Calculated properties

Crystal  Space group  Case  expt.  Theory  Calculated electronic band gap [eV]
zinc blende MgSe  -  -  band gap 4.0 eV (zincblende)  TASK  5.1
Y3TaO7  Cmcm  -  -  DD-PBE0  5.8
AuPSeS  P1  -  -  HSE06+D3(BJ)  0.5
Mg3BN3  P4/mmm  +2.4% uniaxial strain along [110], other dimensions held  -  DFT-LDA  0.2
Al$_4$InAsSb$_4$  R3m, #160  ε_[11$\bar{2}$0] = -1.5%, uniaxial  -  rSCAN  0.2
AlMn$_2$B$_2$ MAB phase  -  ε_[100] = -1%, uniaxial  unstrained AlMn2B2 (Cmmm): band gap 0 eV (metallic, no gap)  HSE06 hybrid DFT  0.0
SnGa$_2$MgAs$_4$  I$\bar{4}$2m, #121  -  -  r²SCAN0  1.9
Hf$_2$NaN$_3$  P$\bar{3}$m1, #164  (0001)-plane biaxial strain: +1%  -  r2SCAN meta-GGA  2.4
CdMgSrN$_2$  I4mm, #107  -  -  HSE06 hybrid DFT  0.7
TiNaKF$_6$  P312, #149  -  -  DD-RSH-CAM  12.6
NbLiO$_2$  P6$_3$/mmc, #194  -  -  DFT (PBEsol)  1.7
ordered MgS$_{0.5}$Se$_{0.5}$  R$\bar{3}$m, #166  (0001)-plane biaxial strain: -2%  -  MN12-SX  3.3
AgRb$_2$Cs$_3$Sb$_2$  R$\bar{3}$m, #166  -  -  DFT (PBEsol)  0.9
In4NPSbAs  I-4  -  -  HSE06 hybrid DFT  0.3
IrTaSi  F$\bar{4}$3m, #216  ε_[111] = -3%, uniaxial  -  HSE06 hybrid DFT  1.4
SnMgCuNaSe$_4$  I$\bar{4}$, #82  -  -  HISS  2.1